DFT results

crystal & symmetry & case & measured & functional & remark & calculated minimum direct band gap [eV] \\
\hline
Pb$_4$Zr$_2$Sb$_2$O$_{13}$ & #44 & under uniaxial strain of -2.4% in the [100] direction & - & PBE0@PBE & - & 4.140 \\
rock-salt ZnO & - & biaxially strained by -0.8% in the (001) plane & unstrained ZnO (P63mc): band gap = 3.4 eV (298 K) & GW (G0W0@LDA) & - & 3.828 \\
ordered Ga$_{0.5}$Al$_{0.5}$Sb & #8 & under uniaxial strain of +1.2% in the [100] direction & - & HSE06@PBE & - & 1.267 \\
stishovite (SiO2) & P42/mnm & - & optical gap = 8.75 eV (single crystal, 290 K, optical absorption threshold) & GW (G0W0@PBE) & - & 7.862 \\
LaH2F & P6/mmm & -2% uniaxial strain along [11-20] & - & PBEsol & - & 2.353 \\
ordered W$_{0.5}$Mo$_{0.5}$O$_3$ & #38 & - & - & HSE06 & - & 2.757 \\
ordered Ga$_{0.75}$Al$_{0.25}$As & #25 & uniaxially strained by +3% along [100], zero transverse strain & Ga0.75Al0.25As (alloy, F-43m): band gap = 1.81 eV (film, 300 K, direct, reflectivity) & PBEsol & - & 0.449 \\
WMoTe4 & P-6m2 & - & - & PBE0@PBE & - & 2.029 \\
Zr$_3$Ge$_3$N$_8$ & #44 & uniaxially strained by +2% along [001], zero transverse strain & - & HSE06@PBE & - & 2.101 \\
ordered Sn$_{0.25}$Si$_{0.75}$ & #160 & - & - & HSEsol & doubtful: the step to a band edge, which was taken from another method's bands, may not hold here & 0.909 \\
Pb2ZrTiO6 & Pmm2 & - & - & LDA (VWN) & - & 2.299 \\
rock-salt AgBr & Fm-3m & - & AgBr (phase not stated): smallest direct gap = 4.44 eV (4.2 K, exciton peak plus binding energy, optical absorption) & PBEsol & - & 2.569 \\
Ga$_6$AlP$_2$As$_5$ & #8 & under uniaxial strain of +0.5% in the [100] direction & - & PBE & - & 0.679 \\
Li$_2$TeO$_3$ & #9 & biaxially strained by +1% in the (100) plane & - & PBE0@PBE & - & 4.909 \\
ordered Sc$_{0.25}$In$_{0.75}$N & #156 & - & - & HSE06 & - & 1.593 \\
ordered Sn$_{0.5}$Si$_{0.5}$O$_2$ & #5 & at a pressure of 2 GPa & - & HSE06 & - & 4.818 \\